* Be<sub>2</sub>Si<sub>7</sub>S<sub>16</sub> in I-42m, tetragonal, (100) surface plane: DFT (r2SCAN) surface energy per unit area 0.1 J m-2
* Cs<sub>2</sub>TlSc(BO<sub>3</sub>)<sub>2</sub> in P2<sub>1</sub>, monoclinic, (001) surface plane: DFT (r2SCAN) ionization energy 4.5 eV
* Mg<sub>3</sub>P<sub>8</sub>Te<sub>3</sub> in P2<sub>1</sub>/m, monoclinic: hybrid DFT (HSE06) theoretical E<sub>g</sub>^dir 1.46 eV, theoretical SOC-corrected band gap 1.45 eV
* ordered Mg<sub>0.4</sub>Hg<sub>0.2</sub>Zn<sub>0.4</sub>Se in I-4m2, tetragonal, temperature: 300: hybrid DFT (HSE06) largest eigenvalue of the κ<sub>l</sub> tensor at 300 K (HSE06 + BTE) 4.23 W/m·K, HSE06-BTE average κ<sub>lat</sub> at 300 K with no isotope scattering 3.60 W/m·K, relative weight of the four-phonon channel in the scattering of phonons that carry heat, from HSE06-based Boltzmann transport at 300 K 20.9 %, κ-weighted median phonon MFP (HSE06, BTE, 300 K) 25.4 nm, 300 K lattice thermal conductivity (LTC) along a from the Peierls–Boltzmann equation using HSE06 4.23 W/m·K, lattice thermal conductivity κ<sub>b</sub> at 300 K from HSE06 BTE calculations 4.23 W/m·K
* alpha-copper gallium oxide: r2SCAN+U+rVV10 compression modulus 176 GPa [experiment: bulk modulus = 202 GPa (delafossite, powder)]
* Li<sub>2</sub>AgTaTe<sub>4</sub> in P-42m, tetragonal: DFT (r2SCAN) density 4.80 g/cm3, ΔE vs. competing phases 20 meV/atom, cohesion energy 3.51 eV per atom
* ordered Fe<sub>3</sub>Ge<sub>0.5</sub>Si<sub>0.5</sub> in P4/mmm, tetragonal: DFT (r2SCAN) maximum local magnetic moment 2.74 μB, saturation magnetic polarisation J<sub>s</sub> 1.78 T, Fermi-level spin polarization magnitude 49 %, energy by which FM order is favored over the best competing order 98 meV per magnetic atom
* CsLiV2Si4O12 in C2/m: r2SCAN+U maximum local magnetic moment 1.45 μB, saturation magnetic polarisation J<sub>s</sub> 0.00 T, energy by which FM order is favored over the best competing order -24 meV per magnetic atom
* YSiS in P3m1, trigonal: DFT (r2SCAN) density 3.96 g/cm3, ΔE vs. competing phases 73 meV/atom, cohesion energy 5.40 eV per atom, DOS(E<sub>F</sub>) 0.32 per eV per atom
* KBa<sub>2</sub>Ag<sub>3</sub>Te<sub>6</sub> in Pmmn, orthorhombic: r2SCAN+rVV10 minimum plasma energy over polarizations 0.04 eV, middle principal plasma frequency normalised by the highest 0.99, flat-surface solar absorptance 53 %, visible light transmission (VLT) at 10 nm film thickness 82 %, plasmonic figure of merit −ε′/ε″ at 633 nm 0.00, reflectance at 633 nm 24 %
* K<sub>10</sub>Zn<sub>4</sub>Ge<sub>4</sub>SeS<sub>16</sub> in R3m, rhombohedral: hybrid DFT (HSE06) theoretical energy band gap 3.1 eV
* TiNbVB<sub>6</sub> in P-6m2, hexagonal: DFT (r2SCAN) (remark: the magnetic order is undecided) total magnetic moment per atom 0.0 μB per atom